Simulation summary

PBEsol run on Ti2Cu3 (space group C2/m) finished: average volume per atom = 13.4 Å³ per atom; vs expt.: Ti2Cu3 (I4/mmm): volume 13.77 Å³/atom (diffraction)
r²SCAN run on BaScB2O6 (space group R-3) finished: average volume per atom = 13.1 Å³ per atom
Vashishta (force field) run on 2H-SiC (space group P6_3mc), -3% uniaxial strain along [0001] finished: average volume per atom = 10.0 Å³ per atom; vs expt.: unstrained SiC (P63mc): volume 10.34 Å³/atom (diffraction)
PBEsol run on CaCd2Sb2 (space group P-3m1) finished: average volume per atom = 27.9 Å³ per atom; vs expt.: volume 28.44 Å³/atom (diffraction)
HSE06+D3 run on BF2 (space group P2_1/c) finished: average volume per atom = 13.7 Å³ per atom; vs expt.: volume 14.07 Å³/atom (diffraction)
PET-OMat-S (machine-learned potential) run on ThNBr (space group P4/nmm), -1% biaxial strain in the (001) plane (remark: doubtful: it relaxed to a cell whose proportions differ from the given one's by over 8%) finished: average volume per atom = 24.3 Å³ per atom
MACE-MPA-0 (machine-learned potential) run on HfFe4Au (space group F-43m) finished: average volume per atom = 13.9 Å³ per atom
r²SCAN+D3(BJ) run on ordered Hf0.25Zr0.5Ti0.25O2 (space group I-42m), +1% biaxial strain in the (001) plane finished: average volume per atom = 11.1 Å³ per atom